DFT results

Q: What does r²SCAN give for TlSe-type InGaSe₂ ([110] axis strained uniaxially by +0.8%)?
A: The a is 8.141 angstrom, the lattice parameter c is 6.323 angstrom, the density is 5.429 g/cm³, the average distance from each atom to its closest neighbor is 2.615 angstrom, the minimum first-shell coordination distance d_min of In is 3.162 angstrom and the longest center-to-vertex distance in the In coordination polyhedron is 3.450 angstrom.
Experimentally, unstrained InGaSe2 (I4/mcm) has a = 8.051, c = 6.317 Å (X-ray diffraction).

Q: What does LDA give for CdZn₅Se₄Te₂ in P31m, no. 157 (under biaxial strain of +0.8% in the (0001) plane)?
A: The harmonic average of the effective mass of holes over crystal directions is 0.212 m₀.

Task: estimate the vdW-DF2 result for K₃Rb₃H₄Br₂ in C2, no. 5 (remark: doubtful).
Answer: harmonic average of the effective mass of holes over crystal directions 3.290 m₀

Q: What does MACE-MPA-0 (machine-learned potential) give for GdFeGe2 in Cmcm?
A: The V/N is 18.7 Å³/atom.

Q: What does HSE give for Sr₂NiO₄ in I4/mmm, no. 139 (FM ordering)?
A: The calculated VBM–CBM gap is 0.00 eV.

Q: What does LDA give for CaCrRh2 in P4/mmm (at 9 GPa) (remark: doubtful)?
A: The V/N is 14.2 Å³/atom.

Task: estimate the rigid-ion Morse (force field) result for Sc₂GeO₅ in C2/c, no. 15 ([010] axis strained uniaxially by -2%).
Answer: E_strain 3.036 meV atom⁻¹ and uniaxial stress (+ tensile, − compressive) -3.851 GPa

Task: estimate the r²SCAN result for YCuNiGe₂ in I4̄m2, no. 119.
Answer: electronic density of states near the Fermi level (within about 0.2 eV) 0.369 states/eV per atom

Task: estimate the HSE result for Ga₄AlInN₆ in Cmmm, no. 65 ([001] axis strained uniaxially by +0.8%).
Answer: calculated smallest direct gap 2.729 eV, E_strain 0.522 meV atom⁻¹ and uniaxial stress (+ tensile, − compressive) 1.926 GPa

Q: What does HSE give for perovskite strontium ferrate(IV) (under biaxial strain of +1% in the (001) plane)?
A: The calculated VBM–CBM gap is 0.00 eV.
In experiments on SrFeO3 (Pm-3m), the band gap is 0.0 eV (film, ellipsometry).

Q: What does CAM-B3LYP give for CaTiP₂O₈ in C2/m, no. 12 (under biaxial strain of +3.6% in the (100) plane)?
A: The calculated smallest direct gap is 7.210 eV and the median of the optical transition energies is 15.30 eV.

Task: estimate the GGA-PBEsol result for Fe₄IrGa₅ in P4/mmm, no. 123.
Answer: V/N 12.1 Å³/atom

Q: What does HSE give for NbPdSi in Pnma, no. 62 (under biaxial strain of +1.2% in the (010) plane)?
A: The calculated VBM–CBM gap is 0.00 eV.

Task: estimate the PET-OMat-S (machine-learned potential) result for Mg₄PbP₂As₂ in P4/mmm, no. 123 (remark: without LO-TO splitting).
Answer: highest-frequency Γ mode without LO–TO splitting 375 cm^-1

Q: What does vdW-DF-cx give for Cu₂HgGeSe₃Te in Cm, no. 8 ([010] axis strained uniaxially by +1.2%)?
A: The electronic density of states near the Fermi level (within about 0.2 eV) is 0.058 states/eV per atom.

Q: What does optB88-vdW give for CrFeH in Pmma (+0.75% biaxial strain in the (100) plane)?
A: The electronic density of states near the Fermi level (within about 0.2 eV) is 0.823 states/eV per atom, the E_strain is 1.573 meV atom⁻¹ and the half-trace of the in-plane stress tensor (compression negative) is 4.016 GPa.